DFT results

Task: estimate the r2SCAN result for Ag2ZnSiSe4 [I-4].
Answer: average volume per atom 24.1 Å^3/atom

Task: estimate the r2SCAN result for Ta7Nb8AuC16 [P-1] (spin polarisation off).
Answer: average volume per atom 11.3 Å^3/atom

Q: What does r²SCAN+rVV10 give for Cr8Ru [I4/mmm]?
A: The average volume per atom is 12.8 Å^3/atom.

Q: What does LDA give for Sc3Ag4Al4 [Immm]?
A: The average volume per atom is 17.3 Å^3/atom.

Task: estimate the r2SCAN result for Ta3Ni [P42/n].
Answer: average volume per atom 16.3 Å^3/atom

Q: What does r²SCANh give for Zr4WMo7O32 [P1]?
A: The average volume per atom is 13.0 Å^3/atom.

Q: What does r²SCANh give for HgZn15Si8O32 [P1]?
A: The average volume per atom is 12.5 Å^3/atom.

Q: What does r2SCAN give for MgZn2-type TiZn2?
A: The average volume per atom is 14.8 Å^3/atom.
In the lab, it shows a volume of 15.19 Å³/atom (diffraction).

Task: estimate the HSE06 result for Zr3PtC [Cmcm].
Answer: average volume per atom 17.5 Å^3/atom

Q: What does r²SCAN+rVV10 give for MnZrI6 [P-31c]?
A: The average volume per atom is 37.5 Å^3/atom.

Task: estimate the r²SCAN+U+rVV10 result for YCrO3 [Pnma].
Answer: average volume per atom 10.9 Å^3/atom

Q: What does r2SCAN give for Sm2NiRh [P21/m]?
A: The average volume per atom is 21.5 Å^3/atom.